DFT results

cadmium sulfide (11-20) (space group R3m, No. 160), slab thickness = 8.2 Å by DFT (r2SCAN) => ionization potential 6.34 eV [measured: CdS (P63mc): ionisation energy 7.26 eV (photoemission)]
cadmium zinc selenide CdZn2Se3 (space group P31m, No. 157), (10-10)-oriented surface, slab thickness = 6.1 Å by DFT (r2SCAN) => calculated smallest direct gap 2.382 eV
LiCo6Ge6 (space group P-31m), Al substituting for Ge (site 3 of 3), 1 in 18 by DFT (r2SCAN) => substitution energy -0.11 eV
SrPt4Ge2 (space group P42/mnm), neutral Sr vacancy, 28-atom cell, from the pure elements by TM (remark: doubtful: it includes the strain energy of another functional's geometry) => defect formation energy 3.33 eV